DFT results

r2SCAN run on Mg6S2SeTe3 (P3m1) finished: formation energy = -1.27 eV per atom
PBEsol run on Y₃Lu₃Al₂N (Fmm2) finished: formation energy = -0.60 eV per atom
PBEsol run on PdGe₄ (Ccce) finished: formation energy = -0.11 eV per atom
PBEsol run on Si7Ge2Sn5 (R3m) finished: formation energy = 0.13 eV per atom
mBEEF run on SrSnS₂ (Pmc2₁) finished: formation energy = -1.41 eV per atom
LDA run on TiSnPtS₆ (R3) (remark: doubtful: it includes the strain energy of another functional's geometry) finished: formation energy = -0.83 eV per atom
WC run on MoMnFeAl (F4̄3m) finished: formation energy = -0.22 eV per atom
PBEsol run on NiSi (Pmmn) finished: formation energy = -0.55 eV per atom [measured: NiSi (Pnma): formation enthalpy -86.3 kJ/mol]
rVV10 run on C₂₂H₂₄O₄ (P1̄) (remark: doubtful: the cell isn't fully relaxed) finished: formation energy = -0.22 eV per atom
MACE-MPA-0 (machine-learned potential) run on TlAs₂ (P6/mmm) finished: formation energy = 0.27 eV per atom
HSE06 run on TaWCu₂Rh₂ (Imm2) (remark: doubtful: it includes the strain energy of another functional's geometry) finished: formation energy = 0.07 eV per atom
r2SCAN run on TiV₃Co₄Si₄ (Pm) finished: formation energy = -0.61 eV per atom
PET-OMat-S (machine-learned potential) run on CrPt₅ (Cmmm) finished: formation energy = -0.19 eV per atom
HSE06 run on Ba₂CaMoO₆ (I4/m) (remark: doubtful: it includes the strain energy of another functional's geometry) finished: formation energy = -2.72 eV per atom
LDA run on BaSn₂Te₃ (P3̄m1), P-3m1 order with 17% unlike pairs (remark: doubtful: it includes the strain energy of another functional's geometry) finished: formation energy = -0.78 eV per atom
HSE06 run on HfZrAsP (P-6m2) finished: formation energy = -1.44 eV per atom
PET-OMat-S (machine-learned potential) run on Tl₂SbBi (F4̄3m) finished: formation energy = 0.17 eV per atom
PBEsol run on Co₆Mn₅Fe (C2/m) (remark: doubtful) finished: formation energy = 0.02 eV per atom
BLYP run on RhPt5 (Cmmm) (remark: doubtful: it includes the strain energy of another functional's geometry) finished: formation energy = 0.07 eV per atom
HSE06 run on FeMn₃Pd₃ (Cm) (remark: not the ground state; doubtful: it includes the strain energy of another functional's geometry) finished: formation energy = -0.28 eV per atom
HSE06 run on MnCo4Ge6 (I-42m) finished: formation energy = -0.03 eV per atom
r2SCAN run on Mo₃Co₂Cu₃ (R32) (remark: doubtful: a missing or small moment may come from starting with too little spin, or none) finished: formation energy = 0.44 eV per atom
mBEEF run on Zr2VW3 (P4/mmm) (remark: doubtful: it includes the strain energy of another functional's geometry) finished: formation energy = 0.20 eV per atom
GAM run on Pt₂Re₂Se₅Te₃ (P3m1) (remark: doubtful: it includes the strain energy of another functional's geometry) finished: formation energy = 0.33 eV per atom